formula; symmetry; theory; result; measured
Pd5Pt6Zn; Immm; r²SCAN; "bare intraband plasma frequency ħω_p 4.78 eV; lowest bare plasma energy over all polarisations 4.43 eV; localised surface plasmon Q factor (−ε1/ε2) for 633 nm light 0.95; percentage of solar radiation absorbed by an opaque slab 23 %; fraction of daylight transmitted by a 10-nm-thick film 20 %; hyperbolic bandwidth 0.00 eV"; -
Al1 O6 Sb1 Sn1; P-31c, #163; r²SCAN; "basal-plane hole effective mass 18 m0; hole effective mass along the c axis 2.2 m0"; -
Al1 Ge1 Ru2; P4/mmm, #123; r²SCAN; "average Bader volume of Ru 18.1 Å^3; average Bader volume of Al 4.7 Å^3; average Bader volume of Ge 12.2 Å^3"; -
Ag1 Cs2 O4 Pd1; Amm2, #38; r²SCAN; "NV (300 K) 1.6e+20 per cm³; separation of the two highest valence bands in the VBM spin channel 0.01 eV; depth of the opposite-spin valence-band top below the VBM 0.13 eV"; -
Ni2 Pt3 Ti4; C2/m, #12; r²SCAN; "mean atoms-in-molecules (AIM) charge on Ti 1.40 e; mean atoms-in-molecules (AIM) charge on Ni -0.52 e; mean atoms-in-molecules (AIM) charge on Pt -1.52 e"; -
Bi1 Cs2 P1 Sr2; P4mm, #99; r2SCAN+rVV10; "average Bader volume of Cs 45.4 Å^3; average Bader volume of Sr 22.9 Å^3; average Bader volume of Bi 67.3 Å^3; average Bader volume of P 55.0 Å^3"; -
Ac1 Np1 Se4 Tl2; P2/m, #10; r2SCAN+rVV10 shifted to the HSE06 gap; "refractive index n (λ → ∞) 2.64; electronic dielectric constant 6.97; refractive index at 589 nm 3.04; optical birefringence (λ → ∞) 0.108; optical birefringence at 589 nm 0.623; direct optical absorption onset E_onset at 1 μm⁻¹ 2.19 eV"; -
Al2 O4 Sr1; Ama2, #40; HSE06; "calculated Eg^dir 5.56 eV; calculated band gap including spin-orbit coupling 5.56 eV"; Al2 O4 Sr1 (P21): optical gap 6.5 eV (onset of fundamental absorption in VUV spectra)
F6 I1 Na1; R-3, #148; HSE06; "calculated Eg^dir 5.48 eV; calculated band gap including spin-orbit coupling 4.99 eV; calculated direct band gap with SOC 5.03 eV"; -
Ag1 La1 Pd1; Pmma, #51; r²SCAN; "imaginary part of the dielectric constant due to interband transitions at 0.5 eV 53; imaginary part of the dielectric constant due to interband transitions at 0.75 eV 38; imaginary part of the dielectric constant due to interband transitions at 1 eV 30; imaginary part of the dielectric constant due to interband transitions at 1.25 eV 24; imaginary part of the dielectric constant due to interband transitions at 1.5 eV 17; imaginary part of the dielectric constant due to interband transitions at 2 eV 11"; -
Al4 Ge2 La2 Pd1; I4/mmm, #139; r²SCAN; resistivity × MFP, worst axis 57.7 ×10⁻¹⁶ Ω m²; -
CuAu3Al; C2/m; r²SCAN; electronic density of states at the Fermi level N(EF) 0.29 per eV per atom; -
Ti1 V2; P6_3/mmc, #194; r²SCAN; "average Bader volume of Ti 12.0 Å^3; average Bader volume of V 16.3 Å^3"; -
Li2 O6 Te1 W1; P2_1/c, #14; r²SCAN; "number of 2p electrons per oxygen atom in filled states 4.9; VBM-referenced center of mass of the occupied O 2p partial DOS -2.48 eV"; -
Sc3RhIr2; P-3m1; r²SCAN; "shortest Sc–Ir bond length 2.77 angstrom; shortest Sc–Rh bond length 2.78 angstrom"; -
H4 Na3 Rh1; Cmcm, #63; r2SCAN + spin-orbit coupling; "spin splitting of the valence band 0.00 meV; linear-in-k valence-band spin-splitting parameter 0.00 eV Å; conduction-band spin splitting 0.00 meV; spin-splitting parameter α of the conduction band 0.00 eV Å"; -
Ge1 Ni4 V1; C2/m, #12; r²SCAN; "Vzz(V) -2.42 ×10²¹ V/m²; EFG asymmetry (V) 0.27; V NQCC (absolute value) 3.04 MHz; highest nuclear quadrupole resonance frequency of vanadium 0.648 MHz; Vzz(Ge) -5.85 ×10²¹ V/m²; EFG asymmetry (Ge) 0.10"; -
HgRh(SO4)2; P-1; r²SCAN; ΔEf -1.08 eV per atom; -
Ca1 Ge1 Pt1 Zn2; Imm2, #44; r²SCAN; "imaginary part of the dielectric constant due to interband transitions at 3 eV 7.6; imaginary part of the dielectric constant due to interband transitions at 5 eV 6.9"; -
La7Ga3; P63mc; r²SCAN; "Vzz(Ga) -2.47 ×10²¹ V/m²; EFG asymmetry (Ga) 0.59; Ga NQCC (absolute value) 10.2 MHz; highest nuclear quadrupole resonance frequency of gallium 5.39 MHz"; -
Gd1 H1 Se1; P-6m2, #187; r²SCAN; "H NQCC (absolute value) 0.033 MHz; highest nuclear quadrupole resonance frequency of hydrogen 0.024 MHz; Vzz(Se) 4.34 ×10²¹ V/m²; EFG asymmetry (Se) 0.02"; -
In2 Mg4 Y1; P4_2/mnm, #136; r²SCAN; "spectral position of the reflectivity minimum 460 nm; dip reflectance 59 %"; -
B6 Cs2 H24 Li1 Y1; Fm-3, #202; GW (G0W0@r2SCAN); calculated energy band gap 8.20 eV; -
Lu2 O5 Ti1; C2/c, #15; r²SCAN; V/N 12.5 Å3/atom; -